When Pt<sub>6</sub>InBi intermetallic (P4/mmm) (uniaxial strain ε = +0.75% along [001]) is calculated with DFT (PBE), the average lateral strain is -0.302 %.

We ran HSE06 hybrid DFT on a sheet of CdI<sub>2</sub> (cadmium iodide) (+1.5% in-plane biaxial strain) and found that its calculated lowest direct band-gap energy E<sub>dir</sub> is 3.753 eV.

When Nb3Mo3Al2 (Pmm2) is calculated with PET-MAD-S 1.6 (machine-learned potential), the heat of formation is -0.25 eV/atom.

We ran DFT (PBEsol) on ZrVSiGe (Pmm2) and found that its average volume per atom is 16.0 Å³/atom.

We ran PET-OMAD-S (machine-learned potential) on Hf2MoN3 (P-3m1) (+2.4% biaxial strain in the (0001) plane, other dimensions held) and found that its total energy per atom referenced to zero strain is 23.93 meV per atom and its average in-plane stress (tensile positive) is 13.70 GPa.

We ran DFT (PBE) on Hf<sub>5</sub>NbC<sub>6</sub> (hafnium niobium carbide) (C2/m) and found that its DOS within ~0.4 eV of E<sub>F</sub> is 0.188 states/eV per atom.

When Ba<sub>2</sub>CeWS<sub>6</sub> (barium cerium tungsten sulfide) (P4/mmm) is calculated with DFT-LDA (remark: doubtful), the DOS within ~0.2 eV of E<sub>F</sub> is 0.479 states/eV per atom.

We ran HSE06@PBE on a sheet of In<sub>6</sub>Se<sub>5</sub>S and found that its calculated lowest direct band-gap energy E<sub>dir</sub> is 2.315 eV.

When RbTlMnO4 (P1) is calculated with PBE+U, the largest local spin magnetic moment μ<sub>spin</sub> is 1.070 μ_B.

When BiNbO<sub>4</sub> (bismuth niobium oxide) (Cmmm) is calculated with mBJ, the electron effective mass is 0.71 m_0.

When AgAl intermetallic (Pmmn) ((010)-plane biaxial strain: +1.2%) is calculated with EAM (force field) (remark: doubtful: it relaxed to a cell whose proportions differ from the given one's by over 8%; without LO-TO splitting), the highest optical phonon frequency at Γ is 257 cm^-1.

We ran r2SCAN meta-GGA on SnGeO4 (Cmmm) (-1.5% uniaxial strain along [010]) and found that its calculated lowest direct band-gap energy E<sub>dir</sub> is 1.806 eV.

We ran r2SCAN meta-GGA on CaTaO<sub>3</sub> (calcium tantalum oxide) (Pm-3m) (lattice fixed to that of SrTaO<sub>3</sub>) and found that its DOS within ~0.2 eV of E<sub>F</sub> is 0.240 states/eV per atom.

When CaSn<sub>2</sub>ZnO<sub>4</sub> (calcium tin zinc oxide) (P4mm) is calculated with r²SCAN+rVV10, the average volume per atom is 14.8 Å³/atom.

When Al<sub>4</sub>AsSb<sub>3</sub> (R3m) ((0001)-plane biaxial strain: +1%) is calculated with DFT (PBEsol), the hole effective mass m<sub>h</sub>* harmonically averaged over directions is 0.178 m_0, the total energy per atom referenced to zero strain is 2.033 meV per atom and the average in-plane stress (tensile positive) is 1.169 GPa.

When cubic Fe<sub>3</sub>O<sub>4</sub> ((001)-plane biaxial strain: -0.8%) is calculated with SevenNet-0 (machine-learned potential), the total energy per atom referenced to zero strain is 0.566 meV per atom and the average in-plane stress (tensile positive) is -0.985 GPa.

We ran PBE+D3(BJ) on SnGeS<sub>2</sub>Te<sub>2</sub> (Pm) (under 4.5 GPa pressure) and found that its maximum first-shell bond length around sulfur is 2.571 angstrom and its ΔV/V<sub>0</sub> is -11.38 %.

We ran DFT (PBEsol) on HfSiO<sub>4</sub> (P2) (remark: doubtful) and found that its hole effective mass m<sub>h</sub>* harmonically averaged over directions is 2.259 m_0.

When FeB (iron boride) (Pnma) (uniaxial strain ε = +0.5% along [001]) is calculated with DFT (PBEsol), the DOS within ~0.2 eV of E<sub>F</sub> is 0.796 states/eV per atom, the spin polarization around the Fermi energy is -77.30 %, the largest local spin magnetic moment μ<sub>spin</sub> is 1.162 μ_B, the total energy per atom referenced to zero strain is 0.270 meV per atom and the uniaxial stress (+ tensile, − compressive) is 2.054 GPa. As measured, unstrained FeB (Pnma) has an ordered moment of 1.1 μB (for Fe, 4 K, magnetisation).

When CdSnO<sub>3</sub> (cadmium tin oxide) (R32) is calculated with DFT (PBEsol), the elastic modulus C<sub>33</sub> is 203.8 GPa, the elastic modulus C<sub>44</sub> is 48.77 GPa, the isotropic Poisson ratio (VRH) is 0.356, the longitudinal sound speed in the polycrystalline material is 5.505 km/s, the polycrystalline transverse sound velocity is 2.605 km/s and the θ<sub>D</sub>^el is 372.3 K. Measurements on CdSnO3 (perovskite structure, Pnma) find a longitudinal speed of sound of 6.33 km/s (polycrystal) and a transverse speed of sound of 3.38 km/s (polycrystal).

When In<sub>2</sub>AsSb (P3m1) (under 3 GPa pressure) is calculated with AM05 (remark: without LO-TO splitting), the highest optical phonon frequency at Γ is 216 cm^-1.

When Ge<sub>5</sub>Si<sub>2</sub>C (P3m1) (uniaxial strain ε = -1.5% along [11-20]) is calculated with DFT (PBEsol), the average lateral strain is 0.329 %.

We ran r2SCAN meta-GGA on RbFeBO<sub>3</sub> (P2<sub>1</sub>2<sub>1</sub>2<sub>1</sub>) and found that its largest local spin magnetic moment μ<sub>spin</sub> is 3.610 μ_B.

We ran HSE06@PBE on PbFCl (F-43m) and found that its calculated lowest direct band-gap energy E<sub>dir</sub> is 5.111 eV. Experimentally, PbFCl (P4/nmm) has an optical gap of 4.59 eV (single crystal, transmission edge).